{"formula": "BN (boron nitride)", "sg": "P-6m2", "case": "two-dimensional (2D) nanosheet, thickness 1 layer", "xc": "revPBE", "remark": "doubtful: it includes the strain energy of another functional's geometry", "formation energy [eV/atom]": -1.2}
{"formula": "AgCoO2 (silver cobaltite)", "sg": "R-3m", "case": "(11-20) slab, slab thickness = 8.5 Å", "xc": "DFT-r2SCAN", "theoretical Eg [eV]": 0.6}
{"formula": "orthorhombic germanium(II) selenide", "case": "two-dimensional (2D) nanosheet, thickness 1 layer", "xc": "r²SCAN+rVV10", "theoretical lowest direct band-gap energy E_dir [eV]": 1.402, "expt.": "GeSe (Pnma): smallest direct gap = 1.52 eV (nanostructure, 4 layers, diffuse reflectance)"}
{"formula": "Li2LuIn", "sg": "Fm-3m", "xc": "rev-vdW-DF2", "density of states N(E) averaged over approximately EF ± 0.2 eV [states/eV per atom]": 0.222, "⟨vF⟩ [10⁵ m/s]": 3.957}
{"formula": "Ti2NP", "sg": "R-3m", "case": "(11-20) slab, slab thickness = 4.8 Å", "xc": "PET-OMAD-S (machine-learned potential)", "surface energy σ [J/m^2]": 1.9}
{"formula": "Al4P3N", "sg": "P-43m", "xc": "DFT-PBE", "theoretical largest gap near EF [eV]": 0.577, "theoretical energy of the lowest unoccupied state relative to the highest occupied state [eV]": 0.577}
{"formula": "LaI2 (lanthanum diiodide)", "sg": "I4/mmm", "case": "two-dimensional (2D) nanosheet, thickness 1 layer", "xc": "r²SCAN+rVV10", "vacuum work function [eV]": 3.9}
{"formula": "orthorhombic molybdenum hemicarbide", "xc": "DFT-PBE", "cell parameter a [Å]": 4.739, "lattice parameter b [Å]": 6.062, "c lattice constant [Å]": 5.218, "ρ_calc [g/cm3]": 9.037, "⟨dNN⟩ [Å]": 2.097, "closest atom–atom distance [Å]": 2.097, "expt.": "a = 4.737, b = 6.032, c = 5.202 Å (powder XRD, on the paper's own axes), density = 9.18 g/cm³ (β, orthorhombic)"}
{"formula": "CaLi2", "sg": "I41/amd", "xc": "DFT-PBEsol", "density of states N(E) averaged over approximately EF ± 0.4 eV [states/eV per atom]": 0.765}
{"formula": "Sc3InN4", "sg": "R-3m", "case": "substitutional C impurity at the N site (next to 3 In and 3 Sc), x_C = 6.25%", "xc": "DFT-PBEsol", "cell parameter a [Å]": 3.209, "c lattice constant [Å]": 31.11, "average distance from the dopant site to its 6 nearest neighbors [Å]": 2.264, "volume change per atom [%]": 0.692}
{"formula": "In3Se2S", "case": "two-dimensional (2D) nanosheet", "xc": "DFT-r2SCAN", "remark": "doubtful", "electron affinity (EA) [eV]": 4.3}
{"formula": "15R-carborundum", "xc": "DFT-HSE06", "theoretical largest gap near EF [eV]": 2.859, "theoretical energy of the lowest unoccupied state relative to the highest occupied state [eV]": 2.859, "expt.": "band gap = 3.02 eV (15R, 0 K)"}
{"formula": "L12 Pt3Zn", "sg": "Pm-3m", "xc": "optB88-vdW", "remark": "doubtful", "⟨vF⟩ [10⁵ m/s]": 4.073}
{"formula": "Pd2InAs", "sg": "Pmn21", "xc": "DFT-r2SCAN", "remark": "doubtful: it includes the strain energy of another functional's geometry", "formation energy [eV/atom]": -0.5}
{"formula": "InGaN2", "sg": "Pmc21", "case": "(010) slab, slab thickness = 11.7 Å", "xc": "PBE+D3", "ionization potential (IP) [eV]": 5.1}
{"formula": "chalcopyrite copper indium selenide", "sg": "I-42d", "case": "(110) slab, slab thickness = 4.1 Å", "xc": "DFT-r2SCAN", "theoretical lowest direct band-gap energy E_dir [eV]": 1.650, "expt.": "bulk CuInSe2 (chalcopyrite, I-42d): band gap = 1.04 eV"}
{"formula": "TiSeS", "sg": "P-3m1", "xc": "optB88-vdW", "density of states N(E) averaged over approximately EF ± 0.4 eV [states/eV per atom]": 0.271}
{"formula": "AlTaO4 (aluminum orthotantalate)", "sg": "P2/c", "case": "(001) slab, slab thickness = 7.3 Å", "xc": "DFT-PBEsol", "electron affinity (EA) [eV]": 3.7}
{"formula": "HfTa2NbC4", "sg": "C2/m", "case": "(010) surface, 4.8 Å film", "xc": "DFT-PBEsol", "density of states N(E) averaged over approximately EF ± 0.2 eV [states/eV per atom]": 0.575}
{"formula": "Cd2SeTe", "sg": "R3m", "case": "neutral Se vacancy, supercell size: 28 atoms, reference: pure elements", "xc": "DFT-PBE", "remark": "doubtful: it includes the strain energy of another functional's geometry", "ΔEf [eV]": 2.4}
{"formula": "MnPdGe", "sg": "P-62m", "case": "(10-10) surface, 16.2 Å film", "xc": "DFT-PBEsol", "density of states N(E) averaged over approximately EF ± 0.2 eV [states/eV per atom]": 0.421, "electron spin polarization in an energy window around EF [%]": -30.47, "largest atomic spin magnetic moment [μ_B]": 3.504}
{"formula": "Ge7Si3", "sg": "R3m", "case": "neutral Si vacancy (site 3 of 3), 30-atom supercell, Ge-rich conditions", "xc": "DFT-PBEsol", "remark": "doubtful: it includes the strain energy of another functional's geometry", "ΔEf [eV]": 2.7}
{"formula": "Na4ZrCO6", "sg": "C2", "case": "(100) slab, slab thickness = 4.7 Å", "xc": "DFT-PBE", "⟨dNN⟩ [Å]": 1.831, "slab thickness d between the centres of the outermost atoms [Å]": 3.109, "closest atom–atom distance [Å]": 1.287}
{"formula": "TiNbGe2Si2", "sg": "C2", "xc": "PW91", "remark": "doubtful: it includes the strain energy of another functional's geometry", "formation energy [eV/atom]": -0.4}